Calculated properties

At the r2SCAN level, NiTe2 [Pa-3, #205] shows a maximum on-site magnetic moment of 0.84 μ_B, a saturation magnetisation μ_0M_s of 0.00 T, a modulus of the electron spin polarization P(E_F) of 0.0 % and an energetic preference for ferromagnetism over the lowest-lying alternative ordering of -31 meV per magnetic atom. At the r2SCAN level, IrPdO4 [P2/m, #10] shows a maximum on-site magnetic moment of 0.43 μ_B, a saturation magnetisation μ_0M_s of 0.00 T, a modulus of the electron spin polarization P(E_F) of 0.0 % and an energetic preference for ferromagnetism over the lowest-lying alternative ordering of -33 meV per magnetic atom. At the r2SCAN level, Ni2MgCaN2 [P-4m2, #115] shows a maximum on-site magnetic moment of 0.74 μ_B, a saturation magnetisation μ_0M_s of 0.29 T, a modulus of the electron spin polarization P(E_F) of 48 % and an energetic preference for ferromagnetism over the lowest-lying alternative ordering of 5 meV per magnetic atom. According to r2SCAN, MnMo2B2 [P4/mbm, #127] has a maximum on-site magnetic moment of 2.75 μ_B, a saturation magnetisation μ_0M_s of 0.00 T, a modulus of the electron spin polarization P(E_F) of 0.0 % and an energetic preference for ferromagnetism over the lowest-lying alternative ordering of -21 meV per magnetic atom. At the r2SCAN level, CoY3 [Pnma, #62] shows a maximum on-site magnetic moment of 0.99 μ_B, a saturation magnetisation μ_0M_s of 0.00 T, a modulus of the electron spin polarization P(E_F) of 0.0 % and an energetic preference for ferromagnetism over the lowest-lying alternative ordering of -19 meV per magnetic atom. At the r2SCAN+U level, VLi3F6 [Pna21, #33] (remark: the magnetic order is undecided) shows a maximum on-site magnetic moment of 1.53 μ_B, a saturation magnetisation μ_0M_s of 0.23 T and an energetic preference for ferromagnetism over the lowest-lying alternative ordering of 0.0 meV per magnetic atom. At the r2SCAN level, NbLi2N2 [P63/mmc, #194] (remark: the magnetic order is undecided) shows a maximum on-site magnetic moment of 0.31 μ_B, a saturation magnetisation μ_0M_s of 0.00 T, a modulus of the electron spin polarization P(E_F) of 0.0 % and an energetic preference for ferromagnetism over the lowest-lying alternative ordering of -1 meV per magnetic atom. At the r2SCAN level, D019 Co3Mo shows a maximum on-site magnetic moment of 1.27 μ_B, a saturation magnetisation μ_0M_s of 0.00 T, a modulus of the electron spin polarization P(E_F) of 0.0 % and an energetic preference for ferromagnetism over the lowest-lying alternative ordering of -39 meV per magnetic atom. According to r2SCAN+U, FeNi3O4 [C2/m, #12] has a maximum on-site magnetic moment of 3.39 μ_B, a saturation magnetisation μ_0M_s of 0.31 T and an energetic preference for ferromagnetism over the lowest-lying alternative ordering of -93 meV per magnetic atom. At the r2SCAN+rVV10 level, Y4SrAs4 [I4/mmm, #139] shows a maximum on-site magnetic moment of 0.05 μ_B, a saturation magnetisation μ_0M_s of 0.02 T and a modulus of the electron spin polarization P(E_F) of 46 %. At the r2SCAN level, BeNiCoSi [F-43m, #216] shows a maximum on-site magnetic moment of 0.98 μ_B, a saturation magnetisation μ_0M_s of 0.37 T, a modulus of the electron spin polarization P(E_F) of 44 % and an energetic preference for ferromagnetism over the lowest-lying alternative ordering of 68 meV per magnetic atom. At the r2SCAN+U+rVV10 level, CrInO3 [R-3, #148] (remark: the magnetic order is undecided) shows a maximum on-site magnetic moment of 2.46 μ_B, a saturation magnetisation μ_0M_s of 0.63 T and an energetic preference for ferromagnetism over the lowest-lying alternative ordering of 0.0 meV per magnetic atom. When CrInO3 (Pnma) is measured, the ordered moment is 2.5 μB (for Cr, 1.5 K, neutron powder diffraction). At the r2SCAN+rVV10 level, Cr2S2ICl [Pmm2, #25] (remark: the magnetic order is undecided) shows a maximum on-site magnetic moment of 2.80 μ_B, a saturation magnetisation μ_0M_s of 0.51 T and an energetic preference for ferromagnetism over the lowest-lying alternative ordering of 0.0 meV per magnetic atom. At the r2SCAN level, TaSeS [R3m] (remark: the magnetic order is undecided) shows a maximum on-site magnetic moment of 0.27 μ_B, a saturation magnetisation μ_0M_s of 0.05 T, a modulus of the electron spin polarization P(E_F) of 30 % and an energetic preference for ferromagnetism over the lowest-lying alternative ordering of 0.0 meV per magnetic atom. At the r2SCAN level, EuBN [Cmcm, #63] shows a maximum on-site magnetic moment of 6.41 μ_B, a saturation magnetisation μ_0M_s of 0.00 T, a modulus of the electron spin polarization P(E_F) of 0.0 % and an energetic preference for ferromagnetism over the lowest-lying alternative ordering of -19 meV per magnetic atom. According to r2SCAN, AuZrN2 [P63/mmc] (remark: the magnetic order is undecided) has a maximum on-site magnetic moment of 0.05 μ_B, a saturation magnetisation μ_0M_s of 0.03 T, a modulus of the electron spin polarization P(E_F) of 2 % and an energetic preference for ferromagnetism over the lowest-lying alternative ordering of 0.0 meV per magnetic atom. According to PBEsol, NiCoScSi2 [I-4m2, #119] (remark: the magnetic order is undecided) has a maximum on-site magnetic moment of 0.22 μ_B, a saturation magnetisation μ_0M_s of 0.00 T, a modulus of the electron spin polarization P(E_F) of 0.0 % and an energetic preference for ferromagnetism over the lowest-lying alternative ordering of -1 meV per magnetic atom. At the r2SCAN level, Sn5Ru6Y3 [Immm, #71] shows a maximum on-site magnetic moment of 0.81 μ_B, a saturation magnetisation μ_0M_s of 0.00 T, a modulus of the electron spin polarization P(E_F) of 0.0 % and an energetic preference for ferromagnetism over the lowest-lying alternative ordering of -10 meV per magnetic atom. At the r2SCAN+rVV10 level, Be4Ru4LaCa [P4/mmm, #123] shows a maximum on-site magnetic moment of 0.36 μ_B, a saturation magnetisation μ_0M_s of 0.00 T, a modulus of the electron spin polarization P(E_F) of 0.0 % and an energetic preference for ferromagnetism over the lowest-lying alternative ordering of 0.0 meV per magnetic atom. At the r2SCAN level, AlBeCo [P4/nmm, #129] shows a maximum on-site magnetic moment of 0.47 μ_B, a saturation magnetisation μ_0M_s of 0.00 T, a modulus of the electron spin polarization P(E_F) of 0.0 % and an energetic preference for ferromagnetism over the lowest-lying alternative ordering of -3 meV per magnetic atom. At the r2SCAN level, Cu2CaBa2O6 [I4/mmm, #139] shows a maximum on-site magnetic moment of 0.69 μ_B, a saturation magnetisation μ_0M_s of 0.00 T, a modulus of the electron spin polarization P(E_F) of 0.0 % and an energetic preference for ferromagnetism over the lowest-lying alternative ordering of -43 meV per magnetic atom. At the r2SCAN+rVV10 level, MnCd3Se4 [P3m1, #156] shows a maximum on-site magnetic moment of 4.30 μ_B, a saturation magnetisation μ_0M_s of 0.00 T and an energetic preference for ferromagnetism over the lowest-lying alternative ordering of -55 meV per magnetic atom. At the r2SCAN level, ZnNi2CoN [P4/mmm, #123] shows a maximum on-site magnetic moment of 1.37 μ_B, a saturation magnetisation μ_0M_s of 0.40 T, a modulus of the electron spin polarization P(E_F) of 6 % and an energetic preference for ferromagnetism over the lowest-lying alternative ordering of 59 meV per magnetic atom. At the PBE level, FeLuB2 [Pnma, #62] shows a maximum on-site magnetic moment of 0.94 μ_B, a saturation magnetisation μ_0M_s of 0.25 T, a modulus of the electron spin polarization P(E_F) of 14 % and an energetic preference for ferromagnetism over the lowest-lying alternative ordering of 33 meV per magnetic atom.